PBEsol predicts that intermetallic MnPd in P4/mmm (remark: not the ground state) has a lattice constant a of 2.910 angstrom, a crystal density of 9.308 g cm⁻³, an average nearest-neighbour interatomic distance of 2.669 angstrom, a shortest bond length from Pd to its first coordination sphere of 2.669 angstrom and a longest Pd–neighbour distance in the first coordination sphere of 2.910 angstrom. In experiments on it, a = 2.877, c = 3.585 Å (diffraction). r²SCAN gives VSe (vanadium monoselenide) in P6$_{3}$/mmc (remark: not the ground state) a lattice constant a of 3.789 angstrom, a cell length c of 6.199 angstrom, a crystal density of 5.598 g cm⁻³, an average nearest-neighbour interatomic distance of 2.681 angstrom, a shortest bond length from V to its first coordination sphere of 2.681 angstrom and a longest V–neighbour distance in the first coordination sphere of 3.099 angstrom. In the lab, it shows a = 3.58, c = 5.98 Å (NiAs type, composition may deviate from nominal). PBEsol predicts that NiCo4Ge2 in R-3m (-1.5% biaxial strain in the (0001) plane) has a lattice constant a of 3.814 angstrom, a cell length c of 19.18 angstrom, a crystal density of 9.067 g cm⁻³, an average nearest-neighbour interatomic distance of 2.331 angstrom, a shortest bond length from Co to its first coordination sphere of 2.325 angstrom and a longest Co–neighbour distance in the first coordination sphere of 2.732 angstrom. r²SCAN+rVV10 predicts that TiS$_{2}$ (titanium disulfide) in R-3m has a lattice constant a of 3.410 angstrom, a cell length c of 18.91 angstrom, a crystal density of 2.930 g cm⁻³ and an average nearest-neighbour interatomic distance of 2.419 angstrom. Experiment gives TiS2 (P-3m1) a density of 3.21 g/cm³ (polycrystal). PBEsol gives the barium yttrium carbide Ba$_{5}$YC$_{6}$ in C2/m (pressurized to 2 GPa) a lattice constant a of 6.681 angstrom, a unit-cell parameter b of 11.90 angstrom, a cell length c of 6.910 angstrom, a crystal density of 5.494 g cm⁻³, an average nearest-neighbour interatomic distance of 2.558 angstrom and a shortest bond length from Ba to its first coordination sphere of 2.731 angstrom. HSE06 predicts that NaTiSe4 in P21/c (+3% biaxial strain in the (010) plane) has a lattice constant a of 13.44 angstrom, a unit-cell parameter b of 7.222 angstrom, a cell length c of 13.49 angstrom, a crystal density of 4.092 g cm⁻³, an average nearest-neighbour interatomic distance of 2.485 angstrom and a shortest bond length from Na to its first coordination sphere of 3.005 angstrom. PBEsol predicts that Ag2SnSiTe4 in P1 (+1.5% uniaxial strain along [010]) has a lattice constant a of 6.867 angstrom, a unit-cell parameter b of 7.138 angstrom, a cell length c of 9.815 angstrom, a crystal density of 6.037 g cm⁻³, an average nearest-neighbour interatomic distance of 2.627 angstrom and a shortest bond length from Te to its first coordination sphere of 2.478 angstrom. r²SCAN gives TiPt7 in I4/mmm (-0.5% biaxial strain in the (001) plane) a lattice constant a of 3.914 angstrom, a cell length c of 15.84 angstrom, a crystal density of 19.35 g cm⁻³, an average nearest-neighbour interatomic distance of 2.740 angstrom, a shortest bond length from Ti to its first coordination sphere of 2.730 angstrom and a longest Ti–neighbour distance in the first coordination sphere of 2.767 angstrom. r²SCAN gives the tantalum niobium oxide TaNbO$_{5}$ in Pm a lattice constant a of 3.842 angstrom, a unit-cell parameter b of 3.858 angstrom, a cell length c of 6.797 angstrom, a crystal density of 6.067 g cm⁻³, an average nearest-neighbour interatomic distance of 1.924 angstrom and a lattice angle β of the conventional cell of 106.0 °. r²SCAN gives wolframite-type nickel molybdate a lattice constant a of 4.572 angstrom, a unit-cell parameter b of 5.668 angstrom, a cell length c of 4.865 angstrom, a crystal density of 5.760 g cm⁻³, an average nearest-neighbour interatomic distance of 1.864 angstrom and a lattice angle β of the conventional cell of 90.84 °. r²SCAN+D3(BJ) predicts that Pt$_{3}$S$_{3}$SeTe$_{4}$Ti in Cm (+0.8% (100) biaxial strain) has a lattice constant a of 23.34 angstrom, a unit-cell parameter b of 3.774 angstrom, a cell length c of 6.371 angstrom, a crystal density of 7.929 g cm⁻³, an average nearest-neighbour interatomic distance of 2.502 angstrom and a shortest bond length from S to its first coordination sphere of 2.362 angstrom. PBEsol gives CaFeRaS$_{6}$Sr in F-43m (spin polarization neglected) a lattice constant a of 9.645 angstrom, a crystal density of 4.457 g cm⁻³ and an average nearest-neighbour interatomic distance of 2.495 angstrom.